First-principles data

Formula & Symmetry & System & Functional & Volume [Å³ per atom] & expt. \\
\hline
Mg$_{2}$ZnO$_{3}$ & #164 & +0.8% strain applied along the [0001] axis & PBEsol & 10 & - \\
In$_{2}$GaP$_{2}$As & #156 & - & WC & 25 & - \\
zinc monoselenide & - & +2% strain applied along the [111] axis & PBE & 25 & unstrained ZnSe (F-43m): volume 22.76 Å³/atom (diffraction) \\
MgZn$_{2}$O$_{3}$ & #156 & -1% (0001) biaxial strain & rigid-ion Morse (force field) & 12 & - \\
In$_{2}$Al$_{3}$P$_{5}$ & #44 & -2% (100) biaxial strain & GFN1-xTB (tight binding) & 23 & - \\
CrB-type yttrium monosilicide & - & -2.4% (100) biaxial strain & PBE & 21 & - \\
KCuAs & #194 & - & SevenNet-l3i5 (machine-learned potential) & 25 & - \\
aluminium nitride & - & +2% strain applied along the [11$\bar{2}$0] axis & LDA & 10 & unstrained AlN (P63mc): volume 10.43 Å³/atom (diffraction) \\
molybdenum & - & - & PBE & 16 & volume 15.57 Å³/atom (diffraction) \\
Cd$_{2}$ZnSe$_{3}$ & #44 & - & PET-OMAD-S+D3(BJ) (machine-learned potential) & 25 & - \\
germanium carbide & #6 & +2% strain applied along the [100] axis & PBE & 13 & - \\
WTaNbMo$_{3}$ & #35 & - & r2SCAN & 16 & - \\
rutile-type tungsten(IV) oxide & - & - & PBE & 11 & WO2 (P21/c): volume 11.09 Å³/atom (diffraction) \\
InBN$_{2}$ & #160 & - & PBEsol & 10 & - \\
Hf2ZrGeO8 & P2/m & -0.5% biaxial strain in the (001) plane & r2SCAN & 12 & - \\
lanthanum(III) oxide & #191 & - & PBE & 23 & La2O3 (Ia-3): volume 18.62 Å³/atom (diffraction) \\